DFT results

Crystal; Space group; System; Theory; Remark; Result; observed
chalcopyrite silver indium telluride; -; -; vdW-DF-C09; -; volume 34 Å³/atom; volume = 33.02 Å³/atom (diffraction)
YSc2InN4; Cmmm; -; DFT-PBEsol; doubtful; static relative permittivity 104; -
rock-salt ZrN; Fm-3m; -; DFT-PBEsol; -; "lattice constant a 4.554 angstrom; density 7.399 g/cm^3; average nearest-neighbour interatomic distance 2.277 angstrom; min. Zr–1NN distance 2.277 angstrom; largest Zr–ligand distance in the first coordination shell 2.277 angstrom"; a = 4.577 Å (fcc), density = 7.09 g/cm³ (fcc)
K2PdBr4 (potassium tetrabromopalladate(II)); P4/mmm; -; DFT (r2SCAN); -; "density 3.516 g/cm^3; average nearest-neighbour interatomic distance 2.729 angstrom; lattice constant a 7.446 angstrom; unit-cell parameter c 4.295 angstrom; mean first-shell distance ⟨R⟩ for the Br site 2.460 angstrom"; density = 3.559 g/cm³, a = 7.403, c = 4.293 Å
α-magnesium antimonide; -; -; DFT-PBEsol; -; volume 26 Å³/atom; volume = 26.18 Å³/atom (diffraction)
rock-salt lithium hydride; -; -; GW (G0W0 from PBE); -; calculated bandgap energy 4.8 eV; -
Nb2AlC MAX phase; P63/mmc; on the lattice of Nb2GaC; WC; -; density of states within about 0.2 eV of the Fermi energy 0.397 states/eV per atom; -
Hf2ZrC2N; P3m1; -; DFT (LDA); -; calculated bandgap energy 0.0 eV; -
antifluorite magnesium silicide; -; -; B3LYP; -; calculated lowest direct band-gap energy E_dir 3.089 eV; smallest direct gap = 2.27 eV (antifluorite, E0 transition at k = 0, tentative assignment, electroreflectance)
HfWTiC3; P3m1; -; PET-OMAD-S (machine-learned potential); -; volume 11 Å³/atom; -
LaB6; Pm-3m; -; MS2; -; density of states within about 0.2 eV of the Fermi energy 0.130 states/eV per atom; -
smithsonite (ZnCO3); R-3c; -; DFT-PBEsol; -; "stiffness matrix element C13 82.02 GPa; stiffness matrix element C33 156.0 GPa; stiffness matrix element C44 43.48 GPa; νH 0.315; polycrystalline P-wave velocity 6.785 km/s; vt (polycrystal) 3.524 km/s"; -
TiAgRu2; I-4m2; -; PET-OMat-S (machine-learned potential); -; ΔEf 0.1 eV atom⁻¹; -
body-centered cubic molybdenum; -; -; EAM (force field); -; volume 16 Å³/atom; volume = 15.59 Å³/atom (diffraction)
NaNGeO; R3m; -; DFT (LDA); -; volume 16 Å³/atom; -
zinc-blende indium phosphide; -; under uniaxial strain of +3% in the [001] direction, other dimensions fixed; DFT-PBEsol; -; calculated lowest direct band-gap energy E_dir 0.349 eV; unstrained InP (cubic, F-43m): band gap = 1.34 eV (293 K)
MgO; Fm-3m; -3.6% biaxial strain in the (111) plane; rigid-ion Morse (force field); -; "energy difference ΔE with respect to the unstrained lattice 29.11 meV/atom; average in-plane stress (σxx + σyy)/2 (tensile > 0) -14.43 GPa"; -
L12 scandium trialuminide; Pm-3m; -; DFT-PBEsol; -; incompressibility 92 GPa; bulk modulus = 91.5 GPa (L12 ordered cubic, 298 K)
W7Ta; P-4m2; -; GFN1-xTB (tight binding); -; wavenumber of the lowest-lying optical phonon at the Brillouin zone centre (negative if imaginary) 28.32 1/cm; -
2H-germanium carbide; -; ε_biax = -1% in the (0001) plane; GW (G0W0 from PBE); -; calculated bandgap energy 3.1 eV; -
Ag2CuAl; I-4m2; -; DFT (r2SCAN); -; wavenumber of the lowest-lying optical phonon at the Brillouin zone centre (negative if imaginary) 104.6 1/cm; -
TaTiMo; P3m1; -; AM05; -; ΔEf -0.1 eV atom⁻¹; -
BeZnS2; P3m1; -; rSCAN; -; calculated lowest direct band-gap energy E_dir 3.822 eV; -
Ga (gallium); Cmce; -; DFT (LDA); -; density of states within about 0.4 eV of the Fermi energy 0.230 states/eV per atom; -